Computed values

We ran HSE on the (001) YNi4As2 surface [P42/mnm, tetragonal] (3.7 Å thin film) and found that its calculated band gap is 0.00 eV. We ran HSE12s+SOC on the (11-20) HfTaB4 surface [P6/mmm, hexagonal] (9.3 Å thin film) and found that its calculated band gap is 0.00 eV. We ran HSE on Ti3MoSi4 [Cmc21, orthorhombic] and found that its calculated band gap is 0.00 eV. When the (110) XA-type Fe2CoSi surface (5.9 Å thin film) is calculated with HSE, the calculated band gap is 0.00 eV. When the (101) Ca5Zn4Ga surface [P4/mmm, tetragonal] (3.5 Å thin film) is calculated with HSE, the calculated band gap is 0.00 eV. We ran MS1 on CaAuInGa [Cmc21] and found that its calculated band gap is 0.00 eV. We ran HSE on the (010) ordered Hg0.4Zn0.6Te surface [Cm, monoclinic] (4.4 Å thin film) and found that its calculated band gap is 2.57 eV. When the (010) surface of NiCo2Se4 [C2/m] (3.5 Å film) is calculated with GGA-PBEsol, the calculated band gap is 0.00 eV. We ran HSE on a film, in (100) orientation, of Pd5Ni7 (~12 Å thick ({10-12} of the parent hexagonal lattice), outermost Pd replaced by Pt) and found that its calculated band gap is 0.00 eV. When the (100) surface of Al4PAs2Sb [I-42m] (5.7 Å film) is calculated with HSE, the calculated band gap is 1.02 eV. We ran GGA-PBEsol on the (001) SrCa2Te3 surface [Immm, orthorhombic] (13.6 Å thin film) and found that its calculated band gap is 1.24 eV. When a film, in (111) orientation, of Ir3Rh (ca. 9 Å thick, outermost rhodium exchanged for zirconium) is calculated with HSE, the calculated band gap is 0.00 eV. When the (001) Rb3Cd2Cl7 surface [I4/mmm, tetragonal] (13.1 Å thin film) is calculated with HSE, the calculated band gap is 3.85 eV. We ran optB88-vdW on Au2ClF3 [C2] and found that its calculated band gap is 0.00 eV. We ran PBEsol+DMFT on Nb2Sn [I4/mmm, tetragonal] and found that its calculated band gap is 0.00 eV. When AgCuSn [I4/mmm, tetragonal] is calculated with HSE, the calculated band gap is 0.00 eV. When a film, in (100) orientation, of Au2InSn (film thickness ca. 8 Å, Miller–Bravais indices {11-20} in the underlying hexagonal lattice) is calculated with HSE, the calculated band gap is 0.00 eV. When Ti4Nb4Ir [I4/mmm, tetragonal] is calculated with HSE, the calculated band gap is 0.00 eV. When the (0001) CoNi2 surface [P-3m1, trigonal] (12.0 Å thin film) is calculated with PBEsol+SOC, the calculated band gap is 0.00 eV. When TaTiCo4Al10 [C2/m] is calculated with HSE, the calculated band gap is 0.00 eV. When a sheet of VSe5 [Cmcm] (2 layers) is calculated with HSE12s, the calculated band gap is 0.00 eV. When In5GaP6 [Pm, monoclinic] is calculated with MVS, the calculated band gap is 1.83 eV. We ran HSEsol on SrYAu2Zn2 [P-3m1, trigonal] and found that its calculated band gap is 0.00 eV. When ZrNbFe2Co2 [Imm2, orthorhombic] is calculated with PBEsol+DMFT, the calculated band gap is 0.00 eV. When the (0001) surface of GeSi5 [R32] (12.7 Å film, hydrogen-capped) is calculated with r²SCAN, the calculated band gap is 0.92 eV. When Rb3TlTa2S2Br10 [Pmm2] is calculated with DD-r2SCANH, the calculated band gap is 3.60 eV. Experimentally, PbI2 (R-3m) has a band gap of 2.98 eV (film, 1 layer, scanning tunnelling spectroscopy). We ran PBE0@PBE on a two-dimensional crystal of 6H-PbI2 (3 ML) and found that its calculated band gap is 3.73 eV. We ran DFT-LDA on a film, in (010) orientation, of Al2Si2O7 (~12 Å thick, indexed on the ordered crystal's axes, outermost Al replaced by In) and found that its calculated band gap is 2.75 eV. When a film, in (0001) orientation, of Mg6Ir2Rh (~8 Å thick, indexed on the ordered crystal's axes, outermost Mg replaced by Hg) is calculated with r²SCAN, the calculated band gap is 0.00 eV. When the (010) surface of TiTaO4 [P21/c] (9.4 Å film) is calculated with HSE12s, the calculated band gap is 2.26 eV. When the (100) Zr2AgAl2 surface [P4/mbm, tetragonal] (9.9 Å thin film) is calculated with HISS, the calculated band gap is 0.00 eV. Experimentally, bulk Li2CdGeS4 (Pmn21) has an optical gap of 3.15 eV (powder, direct, diffuse reflectance). We ran HSEsol on the (010) wurtz-stannite Li2CdGeS4 surface (13.6 Å thin film) and found that its calculated band gap is 3.55 eV.